Relaxed structures from a DFT study of GaN (P63mc) with Hg on 6.25% of the Ga sites (2.7×10²¹ cm⁻³); periodic array of neutral dopants, at the undoped r2SCAN lattice

They can include metastable forms, forms that only their symmetry keeps from distorting, and reference structures, such as a clean host or a free molecule. Many lattices were held, and may come from another functional.

A doped cell (Ga15HgN16, net moment 1 μB), relaxed in r2SCAN on the undoped crystal's lattice:
{"group": "P3m1", "cell": {"a": 6.368, "c": 10.369}, "sites": [["Ga", "1a", 0, 0, 0.2511], ["Ga", "1a", 0, 0, 0.7502], ["Ga", "1b", "1/3", "2/3", 0.0023], ["Ga", "3d", 0.331, 0.1655, 0.9999], ["Ga", "3d", 0.3323, 0.1661, 0.4997], ["Ga", "3d", 0.5013, 0.0026, 0.7559], ["Ga", "3d", 0.5026, 0.0051, 0.2446], ["Hg", "1b", "1/3", "2/3", 0.4884], ["N", "1a", 0, 0, 0.0641], ["N", "1a", 0, 0, 0.5612], ["N", "1b", "1/3", "2/3", 0.281], ["N", "1b", "1/3", "2/3", 0.8128], ["N", "3d", 0.3297, 0.1649, 0.8141], ["N", "3d", 0.3345, 0.1672, 0.3119], ["N", "3d", 0.5018, 0.0036, 0.0578], ["N", "3d", 0.516, 0.0319, 0.572]]}
